formula & symmetry & case & functional & remark & result & measured \\
\hline
ordered Cd2Ge0.5Si0.5O4 & P3m1 & - & PW91 & doubtful: it includes the strain energy of another functional's geometry & E_form -1.53 eV per atom & - \\
Pb2TeS & Ima2 & - & TPSS & doubtful: it includes the strain energy of another functional's geometry & E_form -0.32 eV per atom & - \\
BaSrOTe & P4/mmm & - & HSE06@PBE & - & calculated lowest direct bandgap 2.727 eV & - \\
TaVN2 & P-6m2 & - & SCAN & doubtful & density of electronic states g(E) within roughly 0.2 eV on either side of the Fermi level 0.066 states/eV per atom & - \\
PtCo7Ge7Si & Cm & -2% biaxial strain in the (010) plane & PBE & doubtful & density of electronic states g(E) within roughly 0.4 eV on either side of the Fermi level 0.606 states/eV per atom & - \\
Hf2MoMnAl2 & Amm2 & +1% (010) biaxial strain & PBE & - & volume per atom 17.0 Å3/atom & - \\
lanthanum platinum bismuthide (LaPtBi) & F-43m & at the lattice parameters of LuPtBi & LDA & - & wavenumber of the lowest-lying optical phonon at the Brillouin zone centre (negative if imaginary) 128.8 cm⁻¹ & - \\
ordered Cd0.125Hg0.875S0.75Te0.25 & P3m1 & - & Stillinger-Weber (force field) & - & bulk modulus K 59 GPa & - \\
hexagonal molybdenum disilicide & - & - & PBEsol & doubtful: the gap is so narrow that the bands may be crossed or inverted & calculated energy gap 0.04 eV & - \\
AlScO3 & P3m1 & - & WC & doubtful & orientationally averaged effective hole mass (harmonic average) 5.238 mₑ & - \\
potassium phosphide (K3P) & P63/mmc & - & PBEsol & - & bulk modulus K 15 GPa & - \\
CoIr2PdSi4 & Pm & at 12 GPa & PBE & - & volume per atom 13.2 Å3/atom & - \\
Au2InSnSb2 & R3m & - & PBE & - & volume per atom 26.3 Å3/atom & - \\
La3Si2 & P4/mbm & -0.8% (001) biaxial strain & SCAN & - & density of electronic states g(E) within roughly 0.2 eV on either side of the Fermi level 0.987 states/eV per atom & - \\
YScFe4 & F-43m & -1.5% (001) biaxial strain & PBEsol & - & crystal density 7.057 g/cm3; average distance from each atom to its closest neighbor 2.566 Å; shortest Fe nearest-neighbour distance 2.419 Å; longest Fe bond length in the first coordination shell 2.477 Å; out-of-plane strain normal to (001) 1.577 % & - \\
rutile tin dioxide & P42/mnm & uniaxial strain ε = -0.75% along [100] & PBEsol & - & volume per atom 12.1 Å3/atom & unstrained SnO2 (P42/mnm): volume = 11.91 Å³/atom (diffraction) \\
TaIrSi2 & Pmn21 & +3% (001) biaxial strain & PET-OMat-S (machine-learned potential) & - & E(ε) − E(0) 24.34 meV per atom; avg. in-plane stress (+ = tension) 8.417 GPa & - \\
Hf3Nb4 & Fmm2 & -1% uniaxial strain along [010] & PET-OMat-S (machine-learned potential) & - & E(ε) − E(0) 0.529 meV per atom; axial stress under uniaxial loading (tensile positive) -0.833 GPa & - \\
ordered W0.5Mo0.5S1.5Se0.5 & - & 2D sheet, uniaxially strained in-plane by +0.8%, normal to a shortest lattice vector & PET-OMAD-S (machine-learned potential) & - & E(ε) − E(0) 0.685 meV per atom; uniaxial stress (tension positive) 0.940 N/m & - \\
HfNb2C3 & C2/m & - & LDA & - & density of electronic states g(E) within roughly 0.4 eV on either side of the Fermi level 0.321 states/eV per atom & - \\
LuV2Co2B & Cmm2 & - & PBE & - & largest on-site spin moment 0.000 μB & - \\
La3Y3TaNbO14 & P1 & +0.8% biaxial strain in the (001) plane & SevenNet-0 (machine-learned potential) & - & E(ε) − E(0) 1.149 meV per atom; avg. in-plane stress (+ = tension) 1.590 GPa & - \\
HfSn2S5Se & - & 2D sheet, in-plane εxx = εyy = -1.5% & r²SCAN & - & average distance from each atom to its closest neighbor 2.555 Å; distance between the outermost atomic planes 3.162 Å; shortest Se nearest-neighbour distance 2.645 Å; longest Se bond length in the first coordination shell 2.737 Å & - \\
Au3Zn3Ga2 & Amm2 & - & rev-vdW-DF2 & doubtful: it includes the strain energy of another functional's geometry & E_form -0.11 eV per atom & - \\
Ba2SrTi3O9 & Cmm2 & -1.2% (010) biaxial strain & rigid-ion Morse (force field) & doubtful & E(ε) − E(0) 4.029 meV per atom; avg. in-plane stress (+ = tension) -4.359 GPa & - \\
Ni3Ag3Sn2 & Pmm2 & - & PET-OMat-S (machine-learned potential) & - & Hill shear modulus 24.81 GPa; isotropic Young's modulus in the Voigt–Reuss–Hill (VRH) scheme 68.89 GPa & - \\
MoCo & R-3m & +1.5% (0001) biaxial strain & PBE & - & net magnetic moment μ 0.00 μ_B/atom & - \\
Mo2S3Te & P3m1 & - & PBE+D3(BJ) & - & E_form -0.78 eV per atom & - \\
ordered Sc0.5In0.25Al0.25N & I-4m2 & +1.6% biaxial strain in (100), no Poisson relaxation & PBE0 & - & calculated energy gap 3.32 eV & - \\
SiCO4 & C2 & - & PBE & - & unit-cell parameter a 4.527 Å; b 7.718 Å; c 7.557 Å; crystal density 2.620 g/cm3; average distance from each atom to its closest neighbor 1.447 Å; conventional unit cell angle β 92.36 deg & - \\
MgPbF6 & P4/mmm & at p = 3 GPa & PBEsol & - & density of electronic states g(E) within roughly 0.2 eV on either side of the Fermi level 0.308 states/eV per atom & - \\
Ba2SnZrO6 & P4/mmm & - & PBEsol & - & crystal density 6.746 g/cm3; unit-cell parameter a 5.854 Å; c 4.170 Å & - \\